compound	space group	system	functional	remark	volume [Å3/atom]	experiment
MnHgTe₂	Pmmm	-	DFT (PBEsol)	doubtful	25.2	-
Sn₂OF₂	C2/m	-	rev-vdW-DF2	-	18.7	volume = 18.87 Å³/atom (diffraction)
Hf₂GeTiO₈	Pm	-	DFT (PBEsol)	-	10.9	-
Ti2CN	Pmm2	-	DFT (PBEsol)	-	10.0	-
GaN	-	-	PW91	-	11.9	volume = 11.52 Å³/atom (diffraction)
In₂YLuO₆	Imm2	-	MACE-MPA-0 (machine-learned potential)	-	13.7	-
Ga₂NP	P3m1	-	DFT (PBE)	-	16.1	-
PdNiGe2	P21/m	-0.5% biaxial strain in the (001) plane	DFT (PBE)	-	15.1	-
ZnSe	P4/nmm	(001) biaxial strain, ε = +1.5%	PBEsol+D3(BJ)-ATM	-	20.3	unstrained ZnSe (F-43m): volume = 22.76 Å³/atom (diffraction)
PbSi₆C₅Ge₂	R3m	-	GFN1-xTB (tight binding)	-	15.5	-
GaAlAs2	Cm	+1% biaxial strain in the (001) plane	GFN1-xTB (tight binding)	-	23.1	-
rock-salt TiC	-	at 5 GPa	DFT (r2SCAN)	-	10.0	TiC (Fm-3m) at ambient pressure: volume = 10.13 Å³/atom (diffraction)
Al₂GaPAs₂	I4̄m2	(001) biaxial strain, ε = +3%	DFT (r2SCAN)	-	22.7	-
TiLaRbO₄	I4mm	-	DFT (PBEsol)	-	16.2	-
Pb₈S₆SeTe	R3̄m	[0001] axis strained uniaxially by -1.5%	PET-OMAD-S (machine-learned potential)	-	26.8	-
ZnCdSe₂	P3m1	-	DFT (PBEsol)	-	25.2	-